Calculated properties

Task: estimate the PET-OMat-S (machine-learned potential) result for Nb5Pd (No. 65) (+2% biaxial strain in the (010) plane).
Answer: E_strain 8.547 meV/atom and mean in-plane stress σ∥ (positive = tensile) 3.849 GPa

Task: estimate the MACE-MPA-0 (machine-learned potential) result for Li2InAlSeS3 (No. 1).
Answer: transverse acoustic velocity vT in polycrystalline form 2.568 km/s and Debye temperature (elastic) 301.5 K

Task: estimate the r²SCAN result for CdHgC4N4SeS3 (No. 1).
Answer: theoretical density 3.322 g cm⁻³, average nearest-neighbor distance ⟨dNN⟩ 1.486 angstrom, unit-cell parameter b 8.508 angstrom, lattice parameter c 8.549 angstrom, mean nearest-neighbour distance of Se 1.797 angstrom and mean nearest-neighbour distance of S 1.635 angstrom

Q: What does HSE06 give for InAl2P3 (No. 71)?
A: The minimum optical phonon frequency ω_min at the Γ point (imaginary modes negative) is 27.90 cm⁻¹.

Task: estimate the PBEsol+D3(BJ) result for Ag2Ga2S3Te (No. 5) (+3% biaxial strain in the (001) plane).
Answer: calculated Eg 0.58 eV

Q: What does TASK give for BeZn3S4 (No. 115)?
A: The hole effective mass mh* harmonically averaged over directions is 0.485 m_e.

Q: What does r2SCAN+D3(BJ) give for Te4As3PI4 (No. 156) (+2.4% uniaxial strain along [1-100], other dimensions held) (remark: without LO-TO splitting)?
A: The top zone-centre optical mode is 254 cm⁻¹.

Task: estimate the AM05 result for Ti3TaC2 (No. 166).
Answer: calculated Eg 0.00 eV

Q: What does r2SCAN+D3(BJ)-ATM give for Cd2Zn3S3Se2 (No. 44) (remark: without LO-TO splitting)?
A: The top zone-centre optical mode is 313 cm⁻¹.

Q: What does TPSS give for TiPt2Ni (No. 139)?
A: The E_form is -0.76 eV atom⁻¹.

Task: estimate the r²SCAN result for HfZn2Si (No. 123).
Answer: density of states within about 0.2 eV of the Fermi energy 0.283 states/eV per atom, mean Fermi speed 7.995 10⁵ m/s, ħω_p (directional average) 6.231 eV, free-carrier plasma energy in the ab plane 6.566 eV, free-carrier plasma energy in the c direction 5.500 eV and direction-averaged ρλ 12.61 10⁻¹⁶ Ω m²

Q: What does optB86b-vdW give for YInO3 (No. 62) (+2.25% shear strain between [001] and [010])?
A: The calculated Eg is 2.83 eV.
In the lab, unstrained YInO3 (P63cm) shows a band gap of 3.8 eV (powder, diffuse reflectance edge).